First-principles data

Crystal & Symmetry & Case & Theory & Remark & Result & measured \\
\hline
V$_{15}$SbSi$_8$O$_{56}$ & R3 & - & DFT-HSE06 & - & computed band gap 3.92 eV & - \\
AgCuZnSiTe$_4$ & I$\bar{4}$ & (110) slab & DFT-r2SCAN & - & surface formation energy 0.47 J m⁻² & - \\
Sr3Zn & P4/mmm & (110) surface & r2SCAN+rVV10 & - & workfunction 2.72 eV & - \\
hexagonal NiTe & - & - & DFT-r2SCAN & - & mean atomic volume 18.5 Å3/atom & volume = 18.45 Å³/atom (diffraction) \\
Ga$_2$SiTe & P$\bar{4}$m2 & - & DFT-r2SCAN & - & calculated density 4.76 g/cm³; energy above the lowest-energy combination of other phases 37 meV/atom; cohesive energy E$_c$ 3.34 eV/atom & - \\
silver cadmium aluminum sulfide (AgCd$_2$AlS$_4$) & I$\bar{4}$2m & (101) slab & DD-RSH-CAM, as a correction to r2SCAN & - & electron affinity (EA) from the DD-RSH-CAM hybrid functional 3.98 eV; ionisation energy of the most stable surface (DD-RSH-CAM) 7.11 eV & - \\
Ni3Pt4 & R3 & - & DFT-r2SCAN & - & calculated density 16.70 g/cm³; energy above the lowest-energy combination of other phases 47 meV/atom; cohesive energy E$_c$ 5.32 eV/atom; electronic density of states at the Fermi level N(E$_F$) 0.97 per eV per atom & - \\
wolframite-type MnMoO4 & P2/c & - & r2SCAN+U+rVV10, without spin-orbit coupling, at 300 K & - & electron effective mass for density of states calculations 3.74 m0; DOS effective mass m$_d$* for holes 9.10 m0 & - \\
perovskite PrGaO$_3$ & - & neutral O vacancy defect & DFT-HSE06 & 4f moments left out & vacancy-induced change in total magnetic moment 0.00 μB & - \\
titanium vanadium oxide (Ti$_{15}$VO$_{24}$) & P1 & - & DFT-r2SCAN & - & mean atomic volume 10.3 Å3/atom & - \\
Cs2NaLaH6 & Fm-3m & - & an estimate of Ce³⁺'s light (r2SCAN+U ΔSCF and a learned potential's force constants) & - & estimated Stokes shift for trivalent cerium 0.22 eV; predicted full width at half maximum of each of the two Ce³⁺ emission sub-bands at room temperature 293 meV & - \\
Nd8Cr7RuO24 & P-1 & - & r2SCAN+U & - & G 88 GPa; modulus of elasticity in tension 228 GPa & - \\
Ba$_2$SiSe$_2$S$_2$ & P2$_1$/m & - & r2SCAN+rVV10 & - & calculated density 4.39 g/cm³; energy above the lowest-energy combination of other phases -16 meV/atom; cohesive energy E$_c$ 4.81 eV/atom & - \\
Cu$_2$MnSiTe$_4$ & I$\bar{4}$2m & - & DFT-r2SCAN & - & mean atomic volume 27.2 Å3/atom & - \\
PbCN$_2$ & Pnma & scheme: MBD-FI, parts: layers & HSE06+MBD-FI (on r2SCAN+rVV10's structures) & - & E$_{exf}$ (HSE06+MBD-FI) 16.7 meV/Å^2 & - \\
Ag$_2$HgGeSe$_2$S$_2$ & C2 & - & DFT-HSE06 & - & computed band gap 0.90 eV & - \\
Zn$_2$SiO$_5$ & Imm2 & - & DFT-r2SCAN & - & compression modulus 102 GPa & - \\
radium titanium oxide (Ra$_4$Ti$_3$O$_{10}$) & Fmm2 & - & DFT-HSE06 & - & computed band gap 4.26 eV & - \\
3R-NbSe$_2$ & - & - & r2SCAN+D3 & the magnetic order is undecided & total magnetic moment per atom 0.30 μB/atom & - \\
zirconium vanadium carbide (Zr$_2$V$_2$C$_3$) & C2/m & compare: mixture & DFT (LDA) & - & volume in the local-density approximation 11.90 Å3/atom; LDA formation energy -0.771 eV/atom & - \\
ZrMoN & P4/nmm & (001) surface & RPBE & - & ΔE_H (RPBE) 0.596 eV & - \\
intermetallic In$_5$Sn$_2$Bi$_5$ & C2/m & - & RPBE & relaxed again to a volume 9% larger than its try's & ΔE_CO* (RPBE) 0.00 eV & - \\
tau-Ta$_2$Co$_{21}$B$_6$ & - & - & DFT-r2SCAN & - & total magnetic moment per atom 0.86 μB/atom & - \\
scandium niobium carbide (ScNb$_4$C$_4$) & I4/m & (110) slab & DFT-r2SCAN & - & surface formation energy 2.36 J m⁻² & - \\